Computed values

Ti2S3Se, sheet by HSE06 hybrid DFT => electron affinity 5.6 eV
Y₂CNIBr, free-standing 2D crystal, lattice fixed to that of La₂CNIBr by DFT (PBE) (remark: doubtful) => work function 5.0 eV
GeF₂ (germanium difluoride) (P2₁2₁2₁) by rev-vdW-DF2 => mean electron effective mass 1.21 m_e
Al2PAs (R3m), +1.5% biaxial strain in the (0001) plane by MACE-MPA-0 (machine-learned potential) => volume 22 Å³/atom
Pb₃Se₂Te (Immm) by DFT (PBE) => volume 32 Å³/atom
B2 IrAl (Pm3̄m), under an applied pressure of 8 GPa by vdW-DF-C09 => volume 13 Å³/atom
Ta3NbN4O4 (Cm), -3% biaxial strain in the (100) plane by DFT (PBE) (remark: doubtful) => hole mass (harmonic mean over directions) 1.188 m_e
MgZn₂O₃ (P3m1), (101̄0) biaxial strain, ε = +3% by r2SCAN meta-GGA => calculated smallest direct gap 1.527 eV; vs measured: MgZn2O3 (alloy, P63mc): band gap = 3.99 eV (film, optical transmission)
MnNbBi₂ (P3̄m1) by PET-OMat-S (machine-learned potential) => elastic constant C44 62.64 GPa, Poisson's ratio (Hill average) 0.309, longitudinal speed of sound in a polycrystal 2.985 km/s, transverse speed of sound in a polycrystal 1.568 km/s, elastic Debye temperature 181.2 K
Mn2PI (P3m1) by HSE03 => net magnetic moment 0.0 μB/atom
Sr₂MnSi₂O₇ melilite by PBE+U => largest spin moment on one atom 4.590 μB
TaSi2CGe2 (P3m1), -3% biaxial strain in the (0001) plane by MACE-MPA-0 (machine-learned potential) => volume 17 Å³/atom
4H-Ge (P63/mmc) by CHGNet 0.3.0 (machine-learned potential) => volume 24 Å³/atom; vs measured: Ge (Fd-3m): volume = 22.63 Å³/atom (diffraction)
Co₂RuSi (Fm3̄m) by DFT (PBE) (remark: doubtful: the cell is unstable against strain in DFT) => elastic constant C11 168.8 GPa, elastic constant C12 236.5 GPa, elastic constant C44 67.19 GPa
B2 HfRu (Pm3̄m) by DFT (PBE) => elastic constant C44 78.17 GPa, Poisson's ratio (Hill average) 0.294, longitudinal speed of sound in a polycrystal 4.941 km/s, transverse speed of sound in a polycrystal 2.668 km/s, elastic Debye temperature 343.6 K
TaNb₃V₂N₆ (P3m1), (0001) biaxial strain, ε = +0.75% by r2SCAN meta-GGA => strain normal to the (0001) plane -0.245 %
BN (boron nitride) (P6̄m2) by GFN1-xTB (tight binding) => volume 9 Å³/atom; vs measured: BN (F-43m): volume = 5.91 Å³/atom (diffraction)
Al₄N₃Sb (P3m1) by vdW-DF-cx (remark: doubtful: it includes the strain energy of another functional's geometry) => formation energy -0.8 eV/atom
InAlPSb (P-4m2) by TPSS (remark: doubtful: the gap is so narrow that the bands may be inverted) => hole mass (harmonic mean over directions) 0.111 m_e
Al5As4Sb (R3m), +1.6% uniaxial strain along [0001], other dimensions held by DFT (PBEsol) => hole mass (harmonic mean over directions) 0.258 m_e, energy relative to the unstrained cell 2.440 meV/atom, uniaxial stress, positive in tension 2.063 GPa
B2 nickel monoaluminide (Pm3̄m) by DFT (PBEsol) => lattice constant a 2.867 Å, density 6.037 g/cm³, mean distance to the nearest neighbour 2.483 Å; vs measured: a = 2.887 Å (B2 (CsCl type), stoichiometric), density = 5.86 g/cm³
In2CS (R3m) by DFT (PBEsol) => lowest optical phonon at the zone centre (negative if imaginary) 65.93 cm⁻¹
FeCoAs₂ (Pmn2₁), (001) biaxial strain, ε = +2.4% by r2SCAN meta-GGA (remark: doubtful) => density of states within about 0.2 eV of the Fermi level 0.326 states/eV per atom
CoRh (P-6m2) by r2SCAN meta-GGA => density of states within about 0.2 eV of the Fermi level 0.802 states/eV per atom, mean Fermi velocity 4.467 10⁵ m/s, spin polarisation near the Fermi level -51.60 %, largest spin moment on one atom 2.123 μB